DFT results

With PET-OMat-S (machine-learned potential), we obtain for WN [Pnma] a volume per atom of 10.3 Å³ per atom. When WN (P-6m2) is measured, the volume is 10.23 Å³/atom (diffraction).
Calculations on BaYCuSe3 [Cmcm] with hybrid DFT (HSE06) yield a calculated band gap of 1.84 eV.
With TPSSh, we obtain for CuMg2As2O8 [P-1] a maximum local spin moment of 0.692 μ_B.
Calculations on Al₂GaAs₃ [I-4m2, #119] ([001] axis strained uniaxially by +2%) with PBEsol on HSE06 bands with spin–orbit coupling yield an isotropically averaged electron mobility μe at 300 K of 413.6 cm²/(V s), an electron mobility parallel to the applied stress at 300 K of 527.5 cm²/(V s), a mean transverse electron mobility (⊥ to the loading axis, 300 K) of 356.7 cm²/(V s), a direction-averaged hole drift mobility at 300 K of 345.9 cm²/(V s), a hole mobility parallel to the applied stress at 300 K of 263.4 cm²/(V s) and a μp (⊥ stress, avg., 300 K) of 387.2 cm²/(V s).